Computed values

As measured, GaY (Cmcm) has a formation enthalpy of -140 kJ/mol (powder, high-temperature direct synthesis calorimetry). We ran LDA on GaY (space group Cmcm, #63) and found that its heat of formation is -0.71 eV/atom.